Simulation summary

According to PBEsol, LaNbO4 (space group No. 115) (pressurized to 6 GPa) has a volume of 12 Å³/atom. In experiments on LaNbO4 (C2/c) at ambient pressure, the volume is 13.85 Å³/atom (diffraction).
According to PBEsol, NaInClI (space group No. 123) has a density of 3.778 g/cm³, a mean distance to the nearest neighbour of 3.089 Å, a lattice constant a of 4.621 Å, a lattice constant c of 6.178 Å and a mean distance from the In site to its 6 nearest neighbours of 3.208 Å.
At the r2SCAN level, In2GaAlP4 (space group P1) (P1 order with 50% unlike pairs) (remark: doubtful: it includes the strain energy of another functional's geometry) shows an energy relative to the Cm order with 46% unlike pairs of -8.983 meV/atom.
According to PBEsol, LaAgHf2O6 (space group No. 123) (remark: doubtful) has a hole mass (harmonic mean over directions) of 1.963 m_e.
At the r2SCAN+rVV10 level, 2H-WS2 (+3% biaxial (0001) strain at constant perpendicular cell length) shows a hole mass (harmonic mean over directions) of 0.592 m_e, an energy relative to the unstrained cell of 30.27 meV/atom and a mean in-plane stress, positive in tension of 8.416 GPa. In experiments on WS2 (single layer, P63/mmc), the hole mass is 0.4 m_e (monolayer, film, 110 K, ARPES).
According to PET-OMat-S (machine-learned potential), Hf2Ti2CN3 (space group R3m) (+1% biaxial strain in the (0001) plane) has a volume of 11 Å³/atom.
According to MACE-MPA-0 (machine-learned potential), HfAu2 (space group No. 139) (pressurized to 4 GPa) has a lowest optical phonon at the zone centre (negative if imaginary) of 105.1 cm⁻¹.
At the r2SCAN level, B6P (space group No. 166) shows a mean electron mass of 0.36 m_e.
According to PBEsol, InGa3O6 (space group No. 146) (-2.4% biaxial strain parallel to (0001)) has a volume of 10 Å³/atom.
At the PBE+D3 level, GeSnO2 (space group No. 99) (pressurized to 2 GPa) (remark: without LO-TO splitting) shows a top optical phonon of 472 cm-1.
According to LDA, SnSiO4 (space group Cmmm) has a volume of 10 Å³/atom.
According to PBEsol, NaLiB2F8 (space group No. 38) (-0.5% biaxial strain parallel to (010)) has a lattice constant a of 6.556 Å, a lattice constant b of 6.536 Å, a lattice constant c of 6.306 Å, a density of 2.502 g/cm³, a mean distance to the nearest neighbour of 1.533 Å and a shortest distance from B to its first shell of neighbours of 1.401 Å.
According to r2SCAN, Ge9Si (space group No. 119) (-2.4% biaxial strain parallel to (001)) has a volume of 22 Å³/atom.
At the PBEsol level, Li2CrO4 (space group No. 63) shows a lowest optical phonon at the zone centre (negative if imaginary) of 91.80 cm⁻¹.
According to PBEsol, La3Ta2N3O4 (space group I-4m2) has a volume of 14 Å³/atom.
At the PBE level, FeTaO4 (space group No. 14) (under uniaxial strain of +2.4% in the [100] direction) shows a calculated smallest direct gap of 0.547 eV.
According to PET-MAD-S 1.6 (machine-learned potential), Al5GaP6 (space group No. 157) (+1.6% biaxial strain parallel to (0001)) (remark: without LO-TO splitting) has a top optical phonon of 420 cm-1.
According to PBE+U, AgNiHfF7 (space group No. 63) has a net moment of 0.2 μB/atom.
According to MACE-MPA-0 (machine-learned potential), PbZnSSe (space group No. 160) (remark: doubtful: it relaxed to a cell whose proportions differ from the given one's by over 8%) has an elastic constant C11 of 45.18 GPa, an elastic constant C12 of 48.02 GPa, an elastic constant C13 of 5.08 GPa, an elastic constant C33 of 18.95 GPa and an elastic constant C44 of -17.47 GPa.
According to PBEsol, a two-dimensional (2D) nanosheet of W2MoTe2SSe3 (under an in-plane biaxial strain of +0.75%) (remark: doubtful) has an ionization energy of 5.1 eV.
According to rev-vdW-DF2, defect chalcopyrite CdAl2S4 (space group I-4) has a calculated band gap of 2.7 eV. As measured, it has a band gap of 3.82 eV (single crystal, 295 K, transmittance and reflectance).
At the PET-OMat-S (machine-learned potential) level, TaTi3N4 (space group P-3m1) shows a volume of 10 Å³/atom.
At the r2SCAN level, La2SSe2 (space group No. 187) (-1.5% biaxial (10-10) strain at constant perpendicular cell length) shows a calculated band gap of 1.5 eV.
At the PET-OMAD-S (machine-learned potential) level, MgAgHgSn (space group F-43m) shows an energy of formation of -0.1 eV/atom.
According to PBEsol, MoTaS2Se2 (space group P3m1) has a density of states within about 0.4 eV of the Fermi level of 0.338 states/eV per atom.
According to MACE-MPA-0 (machine-learned potential), GaAl5N3P3 (space group Cm) (-0.5% biaxial strain in the (001) plane) has a volume of 15 Å³/atom.
At the PBEsol level, PtPdTe2Se2 (space group No. 156) (under uniaxial strain of +2% in the [11-20] direction) shows a volume of 22 Å³/atom.
According to rev-vdW-DF2, AuTlI4 (space group No. 14) has a shortest distance from I to its first shell of neighbours of 2.662 Å and a longest distance from I to its first shell of neighbours of 2.696 Å.
According to WC, face-centered cubic Pt has a volume of 15 Å³/atom. Measurements on it find a volume of 15.08 Å³/atom (diffraction).
At the PBEsol level, PtCo3Si4 (space group No. 146) shows a density of 8.763 g/cm³, a mean distance to the nearest neighbour of 2.343 Å, a lattice constant a of 6.350 Å, a lattice constant c of 7.882 Å and a mean distance from the Pt site to its 13 nearest neighbours of 2.611 Å.
At the PBEsol level, Al4AsSb3 (space group No. 8) shows a hole mass (harmonic mean over directions) of 0.186 m_e.
According to r2SCAN+rVV10, WVO4 (space group No. 65) (-1% biaxial strain parallel to (001)) has a density of states within about 0.2 eV of the Fermi level of 0.552 states/eV per atom.